SCAN run on orthorhombic HfMoP2 [No. 44], ε = -2.4% along [001], all other strain components zero finished: density of states N(E) averaged over approximately E_F ± 0.2 eV = 0.153 states/eV per atom, mean Fermi velocity ⟨v_F⟩ = 3.338 10⁵ m/s
DFT (PBEsol) run on 4H-zinc monosulfide [No. 186], biaxially strained by -1.6% in the (0001) plane finished: cell volume per atom = 19 Å³/atom [lab value: unstrained ZnS (4-layer polytype, P63mc): volume 19.81 Å³/atom (diffraction)]
DFT (PBE) run on FePtPdNi [Pmmm] finished: density of states N(E) averaged over approximately E_F ± 0.2 eV = 0.879 states/eV per atom, mean Fermi velocity ⟨v_F⟩ = 3.079 10⁵ m/s, spin polarization near E_F = -56.81 %, largest atomic spin magnetic moment = 3.190 μB
BLYP run on Zr3Si [P42/n], on the lattice of Ta3Si finished: density of states N(E) averaged over approximately E_F ± 0.4 eV = 0.819 states/eV per atom
DFT (PBEsol) run on orthorhombic W2O3Se3 [No. 35] finished: cell volume per atom = 26 Å³/atom
DFT (PBE) run on ferroelectric lithium metatantalate (remark: doubtful: it includes the strain energy of another functional's geometry) finished: enthalpy of formation = -2.7 eV/atom [lab value: formation enthalpy -1419.2 kJ/mol (hexagonal, 298 K)]
DFT-LDA run on tetragonal La2CoIn5Ga5 [No. 119] finished: density of states N(E) averaged over approximately E_F ± 0.4 eV = 0.402 states/eV per atom
DFT (PBEsol) run on SrAl2Si2 [P-3m1], -1% uniaxial strain along [0001] finished: mean lateral strain ε_lat = 0.180 %
DFT (PBE) run on tetragonal Ba2YTaO6 (barium yttrium tantalate) [No. 123], [110] axis strained uniaxially by +2% finished: calculated band gap = 2.4 eV [lab value: unstrained Ba2YTaO6 (Fm-3m): band gap 4.6 eV (powder, diffuse reflectance)]
DFT (PBE) run on Heusler Ni2CuSn finished: cell volume per atom = 13 Å³/atom [lab value: volume 13.05 Å³/atom (diffraction)]
DFT (PBEsol) run on monoclinic In3PAsBi [No. 6], biaxially strained by -1.6% in the (001) plane finished: calculated band gap = 0.0 eV
DFT (PBE) run on trigonal ZrSi5Ge6 [No. 156] finished: cell volume per atom = 23 Å³/atom
CHGNet 0.3.0 (machine-learned potential) run on wurtzite gallium monophosphide, ε = +2.4% along [11-20], all other strain components zero finished: strain energy E_s = 4.100 meV atom⁻¹, longitudinal stress in uniaxial tension (+) or compression (−) = 2.436 GPa
PET-MAD-S 1.6 (machine-learned potential) run on trigonal Ca2MgF6 [No. 164] finished: Hill-averaged shear modulus G_H = 35.64 GPa, Hill-averaged Young's modulus = 94.64 GPa, elastic stiffness constant C11 = 127.0 GPa, elastic stiffness constant C12 = 74.20 GPa, elastic stiffness constant C13 = 70.35 GPa, elastic stiffness constant C33 = 140.5 GPa
DFT (PBEsol) run on LaYAl2Se6 [R32] finished: cell volume per atom = 23 Å³/atom
r2SCAN+D3(BJ) run on monoclinic ScSbSeTe2 [No. 11] finished: conduction-band effective mass = 0.65 m0